According to DFT (PBE), Ti2GeSi3 (C222) has a distance from Ge to its farthest first-shell neighbor of 2.830 Å.
At the DFT (PBEsol) level, NbNiAl2 (I-4m2) shows a ΔEf of -0.27 eV per atom.
According to MACE-MPA-0+D3(BJ) (machine-learned potential), WMoS2Se2 (P-6m2) (+1.2% biaxial strain in the (0001) plane) (remark: without LO-TO splitting) has a highest optical phonon frequency at Γ of 454 cm^-1.
At the DFT (PBEsol) level, ordered In0.5Al0.5N (P3m1) (at 15 GPa) shows a lowest ω_opt(Γ) (< 0 if imaginary) of 129.8 cm^-1.
According to PET-OMat-S (machine-learned potential), WReS4 (P-6m2) (remark: doubtful: it includes the strain energy of another functional's geometry) has a ΔEf of -0.54 eV per atom.
According to DFT (r2SCAN), tetragonal barium dioxide (uniaxial strain ∥ [110]: +1.5%) has a volume of 16.7 Å^3/atom. As measured, unstrained BaO2 (I4/mmm) has a volume of 16.52 Å³/atom (diffraction).
According to DFT (PBE), W2CrO9 (Cmmm) has a volume of 14.5 Å^3/atom.
According to DFT (PBEsol), KNi2In9 (P6/mmm) (+1% (11-20) biaxial strain) has an a-axis length of 8.746 Å, a unit-cell parameter c of 4.348 Å, a volumetric mass density of 6.921 g/cm^3, a mean nearest-neighbour distance of 2.799 Å, a shortest K–X distance (X in the first shell) of 3.814 Å and a distance from K to its farthest first-shell neighbor of 4.373 Å. In experiments on unstrained KNi2In9 (P6/mmm), a = 8.791, c = 4.238 Å (293 K, diffraction).
According to PET-OMat-S (machine-learned potential), zinc-blende beryllium monoxide (-1.6% (111) biaxial strain) has a volume of 6.9 Å^3/atom. In the lab, unstrained BeO (P63mc) shows a volume of 6.90 Å³/atom (diffraction).
At the DFT (PBE) level, Ga3AlSb3As (R3m) shows a volume of 28.8 Å^3/atom.
According to DFT (PBEsol), Cu3Au-type Pt3Mn (antiferromagnetic order between adjacent (001) planes) (remark: doubtful: it includes the strain energy of another functional's geometry) has an energy referenced to the solution from a ferromagnetic initial guess of 30.30 meV per Mn atom.
At the HSE06@PBE level, YAl7N8 (P4/mmm) (at 3 GPa) (remark: doubtful: the step to a band edge, which was taken from another method's bands, may not hold here) shows a calculated band gap of 1.60 eV.